revPBE gives BiSe (space group P63/mmc) (remark: doubtful) an electronic density of states near the Fermi level (within about 0.2 eV) of 0.541 states/eV per atom and an average electron speed at the Fermi level of 6.758 10⁵ m/s.

PBEsol predicts that SnZnNiCo (space group P4mm, No. 99) ((001)-plane biaxial strain: +2.4%, cell clamped out of plane) has a calculated band gap E$_g$ of 0.00 eV.

r2SCAN gives MnP-type PtSi a Debye temperature from elastic wave velocities of 335.8 K.

r2SCAN predicts that SrHfO3 (space group Imma) has a calculated band gap E$_g$ of 4.51 eV. When SrHfO3 (cubic perovskite, Pm-3m) is measured, the band gap is 6.1 eV.

PBE gives Fe$_2$LaLuMg$_2$ (space group Pnma, No. 62) an a of 7.483 angstrom, a unit cell dimension b of 4.005 angstrom and a unit-cell parameter c of 17.14 angstrom.

AM05 gives PdTiZr$_2$Si$_4$ (space group Pm, No. 6) an electronic density of states near the Fermi level (within about 0.2 eV) of 0.407 states/eV per atom.

PBEsol gives CdZnTe$_2$ (space group R3m, No. 160) a V/N of 31.1 Å³ per atom.

PBEsol predicts that a sheet of CaCl$_2$ (uniaxial strain of +1.5% in the sheet plane, transverse to the shortest primitive vector) has an EA of 2.41 eV.

PBE gives BaSrZrTiO6 (space group F-43m) a V/N of 13.7 Å³ per atom.

HSEsol gives Zn$_2$HgS$_2$Se (space group P3m1, No. 156) a calculated band gap E$_g$ of 0.43 eV.

PBE predicts that Mo (space group Im-3m, No. 229) has a V/N of 15.8 Å³ per atom. When it is measured, the volume is 15.58 Å³/atom (diffraction).

PET-MAD-S 1.6 (machine-learned potential) gives HgCd$_5$Te$_6$ (space group C2/m, No. 12) a V/N of 29.6 Å³ per atom.

PBEsol gives Mg$_5$S$_4$Te (space group R3m, No. 160) a formation energy of -1.26 eV/atom.

PBE predicts that FeNaF$_3$ (space group Cmcm, No. 63) has a V/N of 12.3 Å³ per atom. Measurements on FeNaF3 (Cmcm) find a volume of 11.95 Å³/atom (300 K, diffraction).

PBE predicts that ReBaO$_3$ (space group Pm-3m, No. 221) ((111)-plane biaxial strain: +1.5%, cell clamped out of plane) has a calculated band gap E$_g$ of 0.00 eV.

r2SCAN predicts that HgNdMgNa (space group F-43m, No. 216) (+2% [001] uniaxial strain) (remark: not the ground state) has an electronic density of states near the Fermi level (within about 0.2 eV) of 1.846 states/eV per atom, an average electron speed at the Fermi level of 1.683 10⁵ m/s, a spin polarisation in the vicinity of the Fermi level of 49.70 %, a maximum spin magnetic moment on a single atom of 3.287 μ_B, an E$_{strained}$ − E$_{unstrained}$ of 0.136 meV per atom and a uniaxial stress (+ tensile, − compressive) of 0.146 GPa.